1. Ni3Pt4Cu (P4/mmm), at 5 GPa: EAM (force field) cell volume per atom 12.4 Å3/atom
2. Ga2Al2BAs5 (P1), P1 order with 63% unlike pairs: r²SCAN directional harmonic mean hole mass ⟨1/m_h*⟩⁻¹ 0.196 m0, energy relative to the Cm ordering with 58% unlike pairs 0.050 meV/atom
3. MnTe (P63/mmc), +2% biaxial strain in the (0001) plane: WC total magnetic moment per atom 0.00 Bohr magnetons per atom
4. Hg3Zn2S5 (R3m), +2% biaxial strain in the (11-20) plane: MACE-MPA-0+D3(BJ) (machine-learned potential) strain energy 5.690 meV/atom, ⟨σ_∥⟩ (tension positive) 1.962 GPa
5. BaGe3Te4 (Pm): revTPSS calculated smallest valence-to-conduction band gap at the same k-point 0.642 eV
6. ScZr7 (Immm): r²SCAN formation enthalpy -0.01 eV atom⁻¹
7. VSn2Se6 (C2/m), +3% uniaxial strain along [010]: HSE06+D3(BJ) (remark: doubtful: the k-mesh, or the interpolation on it, may be too coarse) total magnetic moment per atom 0.13 Bohr magnetons per atom
8. CrNi3S4 (P-43m): r²SCAN lowest optical phonon frequency at Γ (imaginary shown as negative) 116.0 cm-1
9. In3GaAs3P (P4/mmm), -2.4% biaxial strain in the (001) plane: r²SCAN average DOS within approximately ±0.2 eV of the Fermi level 0.489 states/eV per atom, strain energy 13.82 meV/atom, ⟨σ_∥⟩ (tension positive) -4.440 GPa
10. Cd4ZnSe3STe (C2), Imm2 order with 40% unlike pairs: GGA-PBEsol (remark: doubtful: it relaxed to a cell whose proportions differ from the given one's by over 8%) cell volume per atom 27.3 Å3/atom
11. CrGaF6 (P3): PBEsol+DMFT maximum dynamically screened moment of a d shell in the paramagnetic state 2.943 μB, highest instantaneous on-site magnetic moment of the d electrons 3.023 μB
12. Fr2NiH4 (I4/mmm): GGA-PBEsol lowest optical phonon frequency at Γ (imaginary shown as negative) 25.44 cm-1
13. VMoB3 (Amm2), Amm2 order with 39% unlike pairs: GGA-PBEsol average DOS within approximately ±0.4 eV of the Fermi level 0.389 states/eV per atom, energy relative to the C2/m ordering 20.41 meV/atom
14. C17H22O5S (P1), at 6 GPa: r²SCAN+D3(BJ) (remark: doubtful: the cell isn't fully relaxed) electron effective mass m* 8.71 m0
15. Mg3RuPd2Pb3 (P-62m), on the lattice of Mg3RuPd2Sn3: HSE12s average DOS within approximately ±0.2 eV of the Fermi level 0.358 states/eV per atom
16. stannite-type Cu2CdSnSe4: r²SCAN cell volume per atom 24.6 Å3/atom [measured: volume = 24.26 Å³/atom (diffraction)]
17. Ti2V2Si2C (Cm), at 6 GPa: GGA-PBEsol average DOS within approximately ±0.2 eV of the Fermi level 0.649 states/eV per atom
18. MgSn2Se3 (C2/c): r²SCAN directional harmonic mean hole mass ⟨1/m_h*⟩⁻¹ 0.186 m0, energy relative to the Immm ordering 2.114 meV/atom
19. Ga2TeSe2 (P1): HSE calculated E_g 2.03 eV
20. MnRuFeAl (F-43m): GGA-PBEsol (remark: not the ground state) calculated E_g 0.00 eV
21. Co6PdRu (Pmm2): LDA total magnetic moment per atom 1.14 Bohr magnetons per atom
22. CoNi3Si4 (R3): GGA-PBEsol cell volume per atom 10.9 Å3/atom
23. TiMnO3 (R3c), -1.6% biaxial strain in the (0001) plane: MACE-MPA-0 (machine-learned potential) strain energy 6.073 meV/atom, ⟨σ_∥⟩ (tension positive) -5.351 GPa
24. Ni2Co3RuSi4 (P2/m): r²SCAN average DOS within approximately ±0.4 eV of the Fermi level 0.594 states/eV per atom
25. 1T-Lu2CCl2 (P-3m1): MACE-MPA-0+D3(BJ) (machine-learned potential) incompressibility 37 GPa
26. MgZnSe2 (P3m1): GW (G₀W₀@PBE) calculated smallest valence-to-conduction band gap at the same k-point 2.882 eV
27. C18H4Cl4As4S4 (P-1), at 2 GPa: HSE06+D3(BJ) calculated smallest valence-to-conduction band gap at the same k-point 1.631 eV
28. CaMg2As2O8 (R-3): SevenNet-0 (machine-learned potential) (remark: without LO-TO splitting) highest-frequency Γ mode without LO–TO splitting 876 cm-1
29. CaHfPb2O6 (F-43m): GGA-PBEsol (remark: doubtful) directional harmonic mean hole mass ⟨1/m_h*⟩⁻¹ 1.446 m0
30. rutile WO2 (P42/mnm), +1% biaxial strain in the (100) plane: r²SCAN average DOS within approximately ±0.2 eV of the Fermi level 0.311 states/eV per atom, strain energy 2.437 meV/atom, ⟨σ_∥⟩ (tension positive) 3.689 GPa
31. FeNi3 (I4/mmm): r²SCAN cell volume per atom 10.8 Å3/atom [measured: FeNi3 (Pm-3m): volume = 11.14 Å³/atom (diffraction)]
32. AuS2Cl (C2221), +0.5% uniaxial strain along [100]: r²SCAN electron effective mass m* 0.56 m0